{"formula": "Ge4S2SeTe", "sg": "Cm, monoclinic", "xc": "PBEsol", "average volume per atom [A^3/atom]": 22}
{"formula": "In2GaAlP3Sb", "sg": "Pmm2, orthorhombic", "xc": "r2SCAN", "average volume per atom [A^3/atom]": 25}
{"formula": "Zn2Ni2TiSiO8", "sg": "Imm2, orthorhombic", "xc": "PBEsol", "average volume per atom [A^3/atom]": 10}
{"formula": "ordered In0.5Ga0.5N", "sg": "Cm, monoclinic", "xc": "PBE", "average volume per atom [A^3/atom]": 14}
{"formula": "Y2TaNbO8", "sg": "P2, monoclinic", "xc": "PBEsol", "average volume per atom [A^3/atom]": 12}
{"formula": "ordered GeSe0.5S1.5", "sg": "C2, monoclinic", "xc": "PBEsol", "average volume per atom [A^3/atom]": 24}
{"formula": "TaV", "sg": "P21/m, monoclinic", "xc": "PBE", "average volume per atom [A^3/atom]": 16}
{"formula": "NbMoPd2Si2", "sg": "Pmn21, orthorhombic", "xc": "PBE", "average volume per atom [A^3/atom]": 15}
{"formula": "Ba3ZrSn2O9", "sg": "P-3m1", "xc": "rigid-ion Morse (force field)", "average volume per atom [A^3/atom]": 14}
{"formula": "Cu6In3ScGa2O12", "sg": "P-31m", "xc": "PBE", "average volume per atom [A^3/atom]": 13}
{"formula": "In6P4SbAs", "sg": "Cm", "xc": "PBEsol", "average volume per atom [A^3/atom]": 27}
{"formula": "In2Ga3As4Sb", "sg": "Cm, monoclinic", "xc": "PET-OMAD-S (machine-learned potential)", "average volume per atom [A^3/atom]": 26}
{"formula": "InGa2PSb2", "sg": "Imm2", "xc": "PBEsol", "average volume per atom [A^3/atom]": 27}
{"formula": "InGa2Al2Sb5", "sg": "Imm2, orthorhombic", "xc": "PET-OMAD-S+D3(BJ) (machine-learned potential)", "average volume per atom [A^3/atom]": 29}
{"formula": "Mg2SnS3", "sg": "Immm, orthorhombic", "xc": "SevenNet-l3i5 (machine-learned potential)", "average volume per atom [A^3/atom]": 20}
{"formula": "ZrTiO4", "sg": "Pc", "xc": "LDA", "average volume per atom [A^3/atom]": 11}
{"formula": "Na2BaMgN2O8", "sg": "P-3, trigonal", "xc": "PBE", "average volume per atom [A^3/atom]": 12}
{"formula": "ordered Sn0.6Ge0.4", "sg": "Cm, monoclinic", "xc": "GFN1-xTB (tight binding)", "average volume per atom [A^3/atom]": 29}
{"formula": "W2Mo", "sg": "P-3m1, trigonal", "xc": "LDA", "average volume per atom [A^3/atom]": 15}
{"formula": "AlSc2N3", "sg": "I4/mmm, tetragonal", "xc": "r2SCAN", "average volume per atom [A^3/atom]": 11}
{"formula": "HfVS4", "sg": "C2/m, monoclinic", "xc": "PBE+D3(BJ)", "average volume per atom [A^3/atom]": 19}
{"formula": "alpha-PbO", "sg": "P4/nmm", "experiment": "volume = 19.64 Å³/atom (diffraction)", "xc": "rev-vdW-DF2", "average volume per atom [A^3/atom]": 20}
{"formula": "HgSbTe2", "sg": "P-6m2, hexagonal", "xc": "PBE", "average volume per atom [A^3/atom]": 38}
{"formula": "GaAl2P3", "sg": "P3m1", "xc": "PBEsol", "average volume per atom [A^3/atom]": 20}
{"formula": "PbBi2Te4", "sg": "R3m, rhombohedral", "xc": "LDA", "average volume per atom [A^3/atom]": 33}
{"formula": "BiSb3Se3Te3", "sg": "Cm", "xc": "PET-MAD-S 1.6+D3(BJ) (machine-learned potential)", "average volume per atom [A^3/atom]": 30}
{"formula": "InSe", "sg": "Pnnm, orthorhombic", "xc": "MACE-MPA-0+D3(BJ) (machine-learned potential)", "average volume per atom [A^3/atom]": 26}
{"formula": "beta-Sn3N4", "sg": "P63/m, hexagonal", "xc": "PBEsol", "average volume per atom [A^3/atom]": 17}
{"formula": "aragonite-type LaBO3", "experiment": "volume = 12.39 Å³/atom (296 K, diffraction)", "xc": "SevenNet-l3i5 (machine-learned potential)", "average volume per atom [A^3/atom]": 13}
{"formula": "La2Zn", "sg": "I4/mcm, tetragonal", "xc": "PBEsol", "average volume per atom [A^3/atom]": 27}
{"formula": "GeSc2TiO6", "sg": "R3, rhombohedral", "xc": "MACE-MPA-0 (machine-learned potential)", "average volume per atom [A^3/atom]": 12}
{"formula": "Zr6NiTe2", "sg": "P-62m, hexagonal", "xc": "r2SCAN", "average volume per atom [A^3/atom]": 21}